DFT results

## LaIn3 [Pm-3m, No. 221]
DFT-PBE results
remark: doubtful
⟨v_F⟩: 6.677 10⁵ m/s

## InAl2As3 [P3m1]
PBE+D3(BJ) results
calculated minimum direct band gap: 0.793 eV

## rock-salt SrSe [Fm-3m]
DFT-PBE results
volume: 31.1 Å3/atom
experiment: volume = 30.23 Å³/atom (diffraction)

## sudburyite (PdSb)
PET-OMAD-S (machine-learned potential) results
remark: without LO-TO splitting
top zone-centre optical mode: 198 cm^-1

## MgZnSe2 [P3m1], +2% biaxial strain in the (0001) plane, other dimensions held
DFT-PBEsol results
directional harmonic mean hole mass ⟨1/m_h*⟩⁻¹: 0.377 m_e
strain energy: 6.918 meV/atom
average in-plane stress (tensile positive): 2.298 GPa

## BaCu2S2 [I4/mmm, No. 139]
DFT (LDA) results
m_e*: 0.20 m_e

## TiRu3Al2 [P-3m1, No. 164]
DFT-r2SCAN results
c-axis resistivity–mean free path product: 12.21 10⁻¹⁶ Ω m²

## O3-NaRhO2 [R-3m], -4.5% biaxial strain in the (0001) plane, other dimensions held
revPBE results
m_e*: 0.82 m_e